Within PET-OMat-S (machine-learned potential), CuFeRh2F12 [P-1] is found to have a bulk modulus B of 36 GPa.
Ga3AlP3Sb [Pmm2] (on the lattice of Ga3AlAs3Sb) was studied in DFT-LDA, where its bulk modulus B equals 53 GPa.
Within PET-OMAD-S (machine-learned potential), PbSn4S5 [I4/mmm] is found to have a bulk modulus B of 60 GPa.
ZrTi5C2N2 [C2] was studied in GFN1-xTB (tight binding), where its bulk modulus B equals 204 GPa.
Co [Fm-3m] was studied in SevenNet-0 (machine-learned potential), where its bulk modulus B equals 122 GPa. In the lab, it shows a bulk modulus of 182 GPa (300 K).
L12 yttrium trialuminide was studied in vdW-DF-cx, where its bulk modulus B equals 79 GPa.
Within MACE-MPA-0 (machine-learned potential), GeTiO4 [Cmmm] is found to have a bulk modulus B of 189 GPa.
FeF2 (iron(II) fluoride) [P42/mnm] was studied in SevenNet-l3i5 (machine-learned potential), where its bulk modulus B equals 103 GPa. Measurements on it find a bulk modulus of 99.6 GPa (rutile, isothermal, converted from adiabatic, ultrasonic).